Computed values

When orthorhombic ordered AuIn$_{0.25}$Ga$_{0.25}$Al$_{0.5}$S$_{2}$ in #38 is calculated with DFT (LDA) (remark: doubtful: it includes the strain energy of another functional's geometry), the formation enthalpy is -0.51 eV/atom. We ran optB88-vdW on trigonal TiW$_{3}$CN$_{3}$ in #156 and found that its average DOS within approximately ±0.2 eV of the Fermi level is 0.439 states/eV per atom. Measurements on unstrained CaH2 (Pnma) find a volume of 11.98 Å³/atom (diffraction). When cubic calcium hydride (CaH$_{2}$) in #225 (under biaxial strain of +1% in the (001) plane) is calculated with PET-MAD-S 1.6 (machine-learned potential), the mean atomic volume is 13.2 Å^3/atom. We ran mBEEF on monoclinic Rb$_{2}$LiI$_{3}$Br$_{6}$ in #12 and found that its m$_{e}$* is 1.05 m_e. When monoclinic C$_{8}$H$_{8}$Br$_{4}$ in #14 (pressure: 0.5 GPa) is calculated with r²SCAN+D3(BJ) (remark: doubtful), the m$_{e}$* is 2.29 m_e. When Be2Zn3S5 in R3m (at 10 GPa) is calculated with SevenNet-0 (machine-learned potential), the mean atomic volume is 16.1 Å^3/atom. When V2AlC MAX phase in P63/mmc (+2.25% biaxial strain in the (10-10) plane) is calculated with DFT-PBEsol, the mean atomic volume is 12.1 Å^3/atom. When triclinic CuMnO$_{2}$ in #2 (under biaxial strain of +2% in the (001) plane) is calculated with SCAN, the magnetic moment per atom is 0.00 μB/atom.